{"compound": "SbBO₆Te", "space_group": "P2₁", "method": "DD-RSH-CAM with spin-orbit coupling", "computed energy band gap [eV]": 5.81}
{"compound": "Ga₂TlKTe₃", "space_group": "C2/m", "method": "r²SCAN+rVV10", "bulk modulus K [GPa]": 23}
{"compound": "La2SnS5", "space_group": "Pbam", "system": "(010) surface", "method": "r2SCAN meta-GGA", "surface energy per unit area [J/m^2]": 0.45}
{"compound": "YScO2(O2)", "space_group": "Cm", "system": "(201) surface", "method": "r2SCAN meta-GGA", "surface energy per unit area [J/m^2]": 1.04}
{"compound": "CuAu-ordered Ga₂AsP", "space_group": "P-4m2", "method": "r2SCAN meta-GGA", "magnetic moment per atom [μB per atom]": 0.00}
{"compound": "Pd₂Zn₇MgO₁₀", "space_group": "P-4m2", "method": "r2SCAN meta-GGA", "bulk modulus K [GPa]": 153}
{"compound": "Te₇S", "space_group": "P3₂21", "system": "temperature: 600, bands: hse06, carriers: electrons, doping: 19", "method": "r²SCAN's bands fitted to HSE06's (with spin-orbit coupling)", "electronic band gap used (HSE06 hybrid functional, spin-orbit effects included) [eV]": 0.50}
{"compound": "TiCeN₂", "space_group": "C2/m", "method": "r2SCAN meta-GGA", "rigidity modulus [GPa]": 124, "Young's modulus E [GPa]": 308}
{"compound": "Sr4HgMn2O9", "space_group": "P321", "method": "r²SCAN+U", "rigidity modulus [GPa]": 58, "Young's modulus E [GPa]": 147}
{"compound": "Mn₄Zn₃GeN₈", "space_group": "R3m", "method": "r2SCAN meta-GGA", "remark": "the magnetic order is undecided", "magnetic moment per atom [μB per atom]": 0.13}
{"compound": "Al₂Ga₃Ni₈Mn₂Si(100)", "space_group": "P4mm", "method": "r2SCAN meta-GGA", "surface energy per unit area [J/m^2]": 1.56}
{"compound": "TiSnF6", "space_group": "R-3", "method": "r2SCAN meta-GGA", "heat of formation [eV atom⁻¹]": -3.17}
{"compound": "Sc4TaN5", "space_group": "C2/m", "system": "(31-2) surface", "method": "r2SCAN meta-GGA", "electron work function [eV]": 2.17}
{"compound": "SnCaN₂", "space_group": "Fd-3m", "method": "HSE06 hybrid DFT", "computed Eg^dir [eV]": 2.89, "expt.": "SnCaN2 (R-3m): band gap 2.3 eV (UV-vis diffuse reflectance)"}
{"compound": "GdAlO3 perovskite", "space_group": "Pnma", "method": "r²SCAN, Reuss's bound at 300 K", "r2SCAN-calculated K_Reuss at 300 K [GPa]": 194.3, "expt.": "bulk modulus 191 GPa (orthorhombic perovskite, single crystal, single-crystal XRD)"}
{"compound": "TiHfPtO₆", "space_group": "P312", "method": "r²SCAN+U", "rigidity modulus [GPa]": 95, "Young's modulus E [GPa]": 251}